Computed values

Task: estimate the MACE-MPA-0 (machine-learned potential) result for SnHfSiO6 (P2, #3).
Answer: V/N 20.2 Å³ per atom

Task: estimate the PET-MAD-S 1.6 (machine-learned potential) result for ordered Sn0.2Si0.8C (I-4m2, #119) (biaxial ε_∥ = +1.5%, (100) plane).
Answer: V/N 11.7 Å³ per atom

Task: estimate the revPBE result for KCu4Se3 (P4/mmm, #123).
Answer: V/N 20.9 Å³ per atom

Task: estimate the MACE-MPA-0 (machine-learned potential) result for Fe2Ni (P-3m1).
Answer: V/N 11.7 Å³ per atom

Task: estimate the MACE-MPA-0 (machine-learned potential) result for ordered Zr0.25Ti0.75N (Pm-3m, #221) (uniaxially strained by +2% along [001]).
Answer: V/N 10.5 Å³ per atom

Q: What does rev-vdW-DF2 give for GeSiCSn (R3m)?
A: The V/N is 18.2 Å³ per atom.

Q: What does PET-OMat-S (machine-learned potential) give for Pt2CuIn (P4/mmm, #123)?
A: The V/N is 15.8 Å³ per atom.

Task: estimate the AM05 result for B2 CsCl (biaxial ε_∥ = -1.5%, (001) plane).
Answer: V/N 34.3 Å³ per atom
Experiment gives unstrained CsCl (Pm-3m) a volume of 35.04 Å³/atom (diffraction).

Task: estimate the PET-OMat-S (machine-learned potential) result for HFeO2 (C2/c, #15) (remark: doubtful: this method may have relaxed the cell to another structure than the given one).
Answer: V/N 9.2 Å³ per atom
Measurements on HFeO2 (Cmc21) find a volume of 9.31 Å³/atom (diffraction).

Q: What does r2SCAN+D3(BJ) give for ordered Cd0.5Mg0.5Cl2 (C2/m, #12)?
A: The V/N is 23.5 Å³ per atom.

Task: estimate the PBEsol result for Cs2RbAsBr6 (Fm-3m, #225) (biaxial ε_∥ = +1.5%, (001) plane).
Answer: V/N 40.0 Å³ per atom

Q: What does PBEsol give for CdMnTe2 (Cm) (+0.75% uniaxial strain along [010])?
A: The V/N is 31.5 Å³ per atom.